In₅Sb₄Bi (112̄0) in No. 160 (thickness t = 7.0 Å) was studied in DFT-PBEsol, where its electron affinity equals 4.4 eV.
Within DFT-PBEsol, In (001) in No. 139 (thickness t = 6.5 Å) (remark: doubtful) is found to have a near-Fermi-level density of states (DOS, window half-width ≈ 0.2 eV) of 0.586 states/eV per atom.
Within DFT-PBEsol, CdCaAsBr in No. 187 is found to have an average volume per atom of 30 Å³ per atom.
Within DFT-PBE, the (100) surface of MnP-type ZrTe in Pnma (7.4 Å film) is found to have a mean nearest-neighbour (NN) spacing of 2.859 angstrom, a film thickness t from the outermost nuclear positions of 7.832 angstrom and a shortest interatomic distance of 2.826 angstrom.
Within DFT-PBEsol, a (0001)-oriented film of Co (thickness of about 8 Å, with substitution of the outermost Co by Fe) is found to have a mean nearest-neighbour (NN) spacing of 2.439 angstrom, a geometric thickness (center to center of the outermost atoms) of 6.066 angstrom and a distance from a substituted site to the nearest host atom in the film of 2.502 angstrom.
Within DFT (r2SCAN), AlInO₃ (112̄0) in No. 160 (thickness t = 6.6 Å) (remark: doubtful: it includes the strain energy of another functional's geometry) is found to have a surface energy σ of 1.5 J/m^2.
Within PBE+D3, AlIn₂As₂Sb (100) in No. 44 (thickness t = 8.7 Å) (remark: doubtful: it includes the strain energy of another functional's geometry) is found to have a surface energy σ of 0.6 J/m^2.
Al₄BAs₄Sb in No. 8 was studied in PBE+D4, where its heat of formation equals -0.2 eV/atom.
LaCsNF (112̄0) in No. 160 (thickness t = 7.7 Å) was studied in DFT-PBE, where its mean nearest-neighbour (NN) spacing equals 2.462 angstrom, its film thickness t from the outermost nuclear positions equals 7.231 angstrom and its shortest interatomic distance equals 2.184 angstrom.
SnSe₂ (110) in No. 122 (thickness t = 13.4 Å) was studied in HSE06@PBE, where its electron affinity equals 4.7 eV. As measured, SnSe2 (P-3m1) has an electron affinity of 5.18 eV (n-type).
Within HSE06@PBE, a neutral Ge vacancy in a sheet of GeS (32-atom cell) is found to have an ionization potential of 5.6 eV.
NiPdGe (100) in No. 129 (thickness t = 3.6 Å) was studied in DFT-PBEsol, where its surface energy σ equals 1.7 J/m^2.
Within DFT-PBEsol, Pb₂O₃ (010) in No. 63 (thickness t = 5.5 Å) is found to have a surface energy σ of 0.3 J/m^2.
rocksalt KF (001) (thickness t = 8.1 Å) was studied in SevenNet-l3i5+D3(BJ) (machine-learned potential), where its surface energy σ equals 0.3 J/m^2.
Sn₃Si₅Ge₄ in No. 157 was studied in PET-OMat-S (machine-learned potential), where its arithmetic mean of the Voigt and Reuss shear moduli equals 38.59 GPa, its E_VRH equals 94.83 GPa, its highest Γ-point phonon frequency of the simulation cell equals 364.6 cm-1, its SnGe₃–SnSi₃ mixing energy (P3m1 endmembers as reference) equals 12.14 meV atom⁻¹, its Poisson's ratio (Hill) equals 0.229 and its empirical-model Hv equals 5.826 GPa.
A two-dimensional (2D) nanosheet of ε-GaTe (1 layer thick) was studied in PBE+D3(BJ), where its calculated energy band gap equals 1.5 eV. In experiments on GaTe (C2/m), the band gap is 1.67 eV (nanostructure, 4 layers, room-temperature photoluminescence peak).
Within MACE-MPA-0 (machine-learned potential), GaIn₂As₂Sb (112̄0) in No. 156 (thickness t = 8.8 Å) is found to have a surface energy σ of 0.4 J/m^2.
Within PET-MAD-S 1.6 (machine-learned potential), GaInAsN in No. 26 is found to have a heat of formation of -0.3 eV/atom.
Within AM05, a (110) film of TiFe (about 12 Å thick, with Zn for the outermost Fe) is found to have a calculated energy band gap of 0.0 eV.
Within MACE-MPA-0+D3(BJ) (machine-learned potential), MgBr₂ in No. 12 is found to have an average volume per atom of 26 Å³ per atom.
Within DFT-PBE, a neutral missing W atom (site 1 of 2) in MoWN₂ in No. 156 (32 atoms per supercell) is found to have a near-Fermi-level density of states (DOS, window half-width ≈ 0.4 eV) of 0.372 states/eV per atom.
A two-dimensional (2D) nanosheet of 2H-TaS₂ (2-layer slab) was studied in rVV10, where its near-Fermi-level density of states (DOS, window half-width ≈ 0.2 eV) equals 0.825 states/eV per atom.
The (10-10) surface of wurtzite ZnSe in P63mc (3.5 Å film) was studied in DFT (LDA) (remark: doubtful: it includes the strain energy of another functional's geometry), where its surface energy σ equals 0.4 J/m^2. Experiment gives ZnSe (F-43m) a surface energy of 0.6 J/m² ((110) face, fracture energy, fracture experiments).
Within DFT-PBE, the (10-11) surface of NbFe6Ge6 in P6/mmm (7.7 Å film) is found to have a magnetic moment of 1.0 μB/atom.
The (11-20) surface of GaAlNP in P3m1 (3.5 Å film) was studied in DFT (r2SCAN), where its calculated energy band gap equals 2.8 eV.
Sb incorporated on the Nb sublattice in WNbS₂Se₂ in No. 156 (1 of 4 replaced) was studied in vdW-DF-cx, where its near-Fermi-level density of states (DOS, window half-width ≈ 0.4 eV) equals 0.275 states/eV per atom.
The (100) surface of FeB-type HfSi in Pnma (6.8 Å film) was studied in rVV10, where its near-Fermi-level density of states (DOS, window half-width ≈ 0.2 eV) equals 0.564 states/eV per atom.
Within DFT-PBEsol, α-MoGe₂ is found to have an a of 6.323 angstrom, a cell length b of 3.434 angstrom, a lattice parameter c of 8.550 angstrom, a density of 8.630 g/cm³, a mean nearest-neighbour (NN) spacing of 2.577 angstrom and a shortest interatomic distance of 2.533 angstrom. When it is measured, a = 6.343, b = 3.451, c = 8.582 Å (diffraction, on the paper's own axes). When MoGe2 (β, MoSi2 type, I4/mmm) is measured, the density is 8.91 g/cm³ (X-ray).
A two-dimensional (2D) nanosheet of Y₂C₂IBr was studied in vdW-DF2, where its near-Fermi-level density of states (DOS, window half-width ≈ 0.4 eV) equals 0.258 states/eV per atom.
Within SevenNet-l3i5 (machine-learned potential), Al₃CuNi (112̄0) in No. 156 (thickness t = 6.2 Å) is found to have a surface energy σ of 1.3 J/m^2.
Sb2O5 in Cmcm was studied in PBE+D3(BJ), where its a equals 3.991 angstrom, its cell length b equals 10.16 angstrom and its lattice parameter c equals 9.733 angstrom.
P substituting for As in zinc-blende AlAs in F-43m (1 in 16) was studied in HSE06@PBE, where its calculated largest energy gap near the Fermi level equals 2.063 eV and its calculated occupied-unoccupied gap equals 2.063 eV. Measurements on undoped AlAs (F-43m) find a band gap of 2.15 eV (300 K).